DFT results

## tetragonal Au2Cu2InSn (I4mm, tetragonal)
PBEsol results
volume: 17.5 Å³/atom

## TiCoSi (P-62m)
MACE-MPA-0 (machine-learned potential) results
volume: 12.9 Å³/atom

## orthorhombic Hf3N2O3 (Cmcm, orthorhombic), uniaxial strain ∥ [001]: +1.5%
PBE results
volume: 14.2 Å³/atom

## hexagonal triiron aluminide (P6_3/mmc, hexagonal), at 12 gigapascals
MACE-MPA-0 (machine-learned potential) results
volume: 11.2 Å³/atom

## beta-cuprous bromide (P6_3mc, hexagonal)
SevenNet-l3i5 (machine-learned potential) results
volume: 23.1 Å³/atom
experiment: volume 23.77 Å³/atom (diffraction)

## tetragonal ordered In0.25Ga0.25Al0.5N (P-42m, tetragonal), uniaxial strain ∥ [001]: +1.6%
PET-OMat-S (machine-learned potential) results
volume: 12.2 Å³/atom

## Ge3SiO8 (C2/m), -0.8% uniaxial strain along [001]
rev-vdW-DF2 results
volume: 9.1 Å³/atom

## orthorhombic ordered Hf0.25Ti0.75O2 (Cmmm, orthorhombic), (010) in-plane biaxial strain of +0.75%
GFN1-xTB (tight binding) results
volume: 9.8 Å³/atom